MgS (I4cm) was studied in DFT-r2SCAN, where its volume equals 25 Å³/atom. In experiments on MgS (Fm-3m), the volume is 17.61 Å³/atom (diffraction).
Fe2Ru3Si (P-3m1) was studied in DFT-r2SCAN, where its volume equals 13 Å³/atom.
Within r²SCAN+rVV10, NdScTe3 (C2/m) (spin polarisation off) is found to have a volume of 31 Å³/atom.
ScMn4Si2 (P4_2/mnm) was studied in DFT-r2SCAN, where its volume equals 15 Å³/atom.
Ti2TaVN6 (P222_1) was studied in DFT-r2SCAN, where its volume equals 12 Å³/atom.
Ta2NO7 (P-1) was studied in r²SCAN+rVV10, where its volume equals 12 Å³/atom.
Within DFT-r2SCAN, Fe2OsAl (P4_2/mmc) is found to have a volume of 13 Å³/atom.
Within DFT-r2SCAN, Ca2InGaON2 (Pnma) is found to have a volume of 15 Å³/atom.
Within r²SCAN+rVV10, pilsenite (Bi4Te3) is found to have a volume of 35 Å³/atom. In experiments on it, the volume is 34.22 Å³/atom (diffraction).
Se2S (C2) was studied in r²SCAN+rVV10, where its volume equals 26 Å³/atom.
Within DFT-r2SCAN, Cu12Fe17RuO40 (C2/m) is found to have a volume of 10 Å³/atom.
InTiN2 (P3) was studied in DFT-r2SCAN, where its volume equals 13 Å³/atom.
Within r²SCAN+U, Cu2Cd3O5 (Immm) is found to have a volume of 12 Å³/atom.
La2SiN2S2 (C2/c) was studied in r²SCAN+rVV10, where its volume equals 20 Å³/atom.
Within r²SCAN+rVV10, Sb4Te2S (R-3m) is found to have a volume of 30 Å³/atom.
Within DFT-r2SCAN, ilmenite-type MgIrO3 is found to have a volume of 11 Å³/atom.
Within DFT-r2SCAN, Fe2Rh3Si (P2/m) is found to have a volume of 13 Å³/atom.
Within r²SCAN+U, BaM (BaFe12O19) (P6_3/mmc) is found to have a volume of 11 Å³/atom. Measurements on it find a volume of 10.75 Å³/atom (diffraction).
Within DFT-r2SCAN, Sr3Tm2Si5 (P2_1/m) is found to have a volume of 24 Å³/atom.
Within DFT-r2SCAN, BaHfTe2 (R-3) is found to have a volume of 37 Å³/atom.
Zn4TiO5 (Cmc2_1) was studied in r²SCAN+U, where its volume equals 12 Å³/atom.
Within r²SCAN+rVV10, iodine(III) fluoride (IF3) (Pnma) is found to have a volume of 17 Å³/atom.
Within r²SCAN+rVV10, AgCl2 (C2/m) is found to have a volume of 24 Å³/atom.
AgZn2AlO4 (I-42m) was studied in DFT-r2SCAN, where its volume equals 12 Å³/atom.